DFT results

CoFePd (I4mm, tetragonal) by GGA-PBEsol → net magnetization 1.60 μB/atom
Li2W2O7 (P-1), -2% biaxial strain in the (001) plane by HSE06@PBE → calculated Eg (direct) 5.448 eV; vs lab value: unstrained Li2W2O7 (P-1): band gap = 4.03 eV (powder, UV-Vis diffuse reflectance)
h-boron nitride, +1% (0001) biaxial strain by non-SCC DFTB+LJ (tight binding) → calculated Eg (direct) 3.379 eV; vs lab value: BN (hexagonal layered, P63/mmc): smallest direct gap = 6.36 eV (film, 300 K, photocurrent excitation spectroscopy)
CoMoSi (F-43m, cubic) by GGA-PBEsol → mean atomic volume 13.8 A^3/atom
tin antimonide (P-6m2, hexagonal) by MACE-MPA-0 (machine-learned potential) → formation energy 0.15 eV per atom
antiperovskite CFe3Zn by GGA-PBE → net magnetization 0.81 μB/atom
graphite (carbon) (P6_3/mmc, hexagonal) by DFT-LDA → mean atomic volume 8.6 A^3/atom; vs lab value: volume = 8.82 Å³/atom (diffraction)
manganese sulfide (P6_3/mmc, hexagonal), external pressure of 10 GPa by GGA-PBEsol (remark: doubtful) → DOS within ~0.2 eV of EF 0.408 states/eV per atom
NaFeO2 (C2/m), +2% uniaxial strain along [001] by GGA-PBEsol → mean atomic volume 10.5 A^3/atom; vs lab value: unstrained NaFeO2 (Pna21): volume = 13.60 Å³/atom (diffraction)
Cd2MoSiO6 (Fm-3m) by GGA-PBEsol → net magnetization 0.15 μB/atom
Cr8Mn15B6 (Fm-3m) by GGA-PBE → mean atomic volume 10.1 A^3/atom
half-Heusler BiNiSc by GGA-PBE → mean atomic volume 20.5 A^3/atom